| crystal | space group | case | theory | result | measured |
|---|---|---|---|---|---|
| spinel CdIn2O4 | Fd-3m | - | r2SCAN+D4 | calculated min. direct gap 1.663 eV | - |
| TiSiC2 | P3m1, no. 156 | -2.4% [1-100] uniaxial strain, lateral dimensions fixed | GGA-PBE | total energy per atom referenced to zero strain 7.309 meV per atom; uniaxial stress σ (positive in tension) -8.243 GPa | - |
| GaCu3Ni3Li | Amm2, no. 38 | - | MACE-MPA-0 (machine-learned potential) | average volume per atom 11.7 Å^3/atom | - |
| Li2TaNbO6 | R3 | +1.6% biaxial strain in the (0001) plane | DFT-LDA | average volume per atom 10.4 Å^3/atom | - |
| Pb2ZrTiO6 | P4/mmm | - | HSE | calculated electronic band gap 2.89 eV | - |
| ordered Mg0.5Zn0.5O | P3m1, no. 156 | +1% (0001) biaxial strain | rigid-ion Morse (force field) | total energy per atom referenced to zero strain 1.024 meV per atom; average in-plane normal stress (+ tensile, − compressive) 1.340 GPa | - |
| ordered Sn0.5Ge0.5O2 | Cmmm, no. 65 | - | PBE0@PBE | calculated electronic band gap 3.49 eV | - |
| MoRu | R-3m | - | r²SCAN | D(E) averaged from about 0.2 eV below to about 0.2 eV above EF 0.971 states/eV per atom; average vF 5.867 10⁵ m/s | - |
| rock-salt CaSe | Fm-3m | - | GW (G0W0 from PBE) | calculated min. direct gap 4.536 eV | smallest direct gap = 4.9 eV |
| HfSnO4 | Cmmm, no. 65 | - | GGA-PBEsol | lowest q = 0 optical phonon frequency ν_opt (minus sign if imaginary) 118.8 cm-1 | - |
| ordered Ga0.25Sc0.75N | I4/mmm, no. 139 | - | GGA-PBE | ΔE relative to the P4/mmm configuration 14.46 meV per atom | - |
| monoclinic In2Ge2O7 | - | pressurized to 5 GPa | GGA-PBE | average volume per atom 13.0 Å^3/atom | In2Ge2O7 (C2/m) at ambient pressure: volume = 12.54 Å³/atom (diffraction) |